First-principles data

With PBEsol, we obtain for the (100) surface plane of ScCoC2 in P4/nmm (11.6 Å film) a calculated band-gap energy of 0.00 eV. With LDA, we obtain for the (100) surface plane of RbNa2AuO2 in Pnnm (11.2 Å film) a calculated band-gap energy of 1.29 eV. Calculations on the (0001) surface plane of VNi3 in P63/mmc (8.2 Å film) with HISS yield a calculated band-gap energy of 0.00 eV. Calculations on YSi2TaO8 in I-4m2 with HSE06@PBE yield a calculated band-gap energy of 5.47 eV. With HSE06, we obtain for ZrPd2Cu in Pmmn a calculated band-gap energy of 0.00 eV. With r2SCAN, we obtain for the (110) surface plane of VMnFeGa in F-43m (4.0 Å film) (remark: doubtful) a calculated band-gap energy of 0.00 eV. With HSE06, we obtain for the (10-10) surface plane of IrRh2CoAl4 in R-3m (6.0 Å film) a calculated band-gap energy of 0.00 eV. With HSE03+SOC, we obtain for La3ZnIn2 in P4/mmm a calculated band-gap energy of 0.00 eV. Calculations on the (010) surface plane of La6CO5 in C2/m (5.5 Å film) with HSE06 yield a calculated band-gap energy of 0.00 eV. With HSE06, we obtain for In5NP4 in R3m a calculated band-gap energy of 0.00 eV. With PBEsol, we obtain for the (010) surface plane of MgIn2 in Cm (10.0 Å film) a calculated band-gap energy of 0.00 eV. With MS0, we obtain for Bi2As2Se4TeS in P2/m a calculated band-gap energy of 0.41 eV. Calculations on the (110) surface of LuPb2 in I4/mmm (10.9 Å film) with HSE06 yield a calculated band-gap energy of 0.00 eV. Calculations on SrIrGaO6 in P312 with LDA yield a calculated band-gap energy of 0.00 eV. Calculations on the (110) surface plane of Rh8Cu in I4/mmm (16.9 Å film) with BEEF-vdW yield a calculated band-gap energy of 0.00 eV. With PBEsol, we obtain for the (11-20) surface plane of Ta3W3Mo in R3m (4.5 Å film) a calculated band-gap energy of 0.00 eV. Calculations on As9Se2S4 in P-1 with r2SCAN+D3(BJ) yield a calculated band-gap energy of 0.00 eV. Calculations on the (110) surface plane of Au5Zn4Al in P4/mmm (4.5 Å film) with HISS yield a calculated band-gap energy of 0.00 eV. Calculations on Pd8Al2Sb in C2/m with HSE03 yield a calculated band-gap energy of 0.00 eV. Calculations on the (10-10) surface plane of Ca2Mg6Y in P6/mmm (7.9 Å film) with HSE06 yield a calculated band-gap energy of 0.00 eV. With HISS, we obtain for the (100) surface of Ru4NiSi5 in C2/m (17.6 Å film) a calculated band-gap energy of 0.00 eV. With HSE06, we obtain for the (100) surface of La2Y2Ge2O in I4/mmm (11.3 Å film) a calculated band-gap energy of 0.00 eV. Calculations on the (111) surface plane of L12 Ni3Sn in Pm-3m (4.2 Å film) with r2SCAN yield a calculated band-gap energy of 0.00 eV. As measured, bulk Ni3Sn (P63/mmc) has a band gap of 0 eV (metallic, no gap). With HSE06, we obtain for the (0001) surface plane of Ni2Se3 in R-3c (10.4 Å film) a calculated band-gap energy of 0.00 eV. Calculations on the (100) surface plane of Ti2PdZn in I4/mmm (7.7 Å film) with r2SCAN yield a calculated band-gap energy of 0.00 eV. With r2SCAN, we obtain for a (100)-oriented film of SrMg2PtGa (about 9 Å thick, with In for the outermost Ga) a calculated band-gap energy of 0.00 eV. With optPBE-vdW, we obtain for the (010) surface of RuRh2Pt6 in C2/m (5.8 Å film) a calculated band-gap energy of 0.00 eV. Calculations on V2Se3 in P21/m with HSE06 yield a calculated band-gap energy of 0.00 eV. With rSCAN, we obtain for CaBe2P2 in P-3m1 a calculated band-gap energy of 0.98 eV. With HISS, we obtain for the (110) surface plane of RuPt8 in I4/mmm (11.7 Å film) a calculated band-gap energy of 0.00 eV. With r2SCAN+D3(BJ)-ATM+SOC, we obtain for the (110) surface plane of half-Heusler LiGaSi (4.1 Å film) a calculated band-gap energy of 0.00 eV. With HSE06, we obtain for a (100)-oriented film of Co3PtNi2 (about 11 Å thick (on the ordered crystal's own axes), with Cu for the outermost Ni) a calculated band-gap energy of 0.00 eV.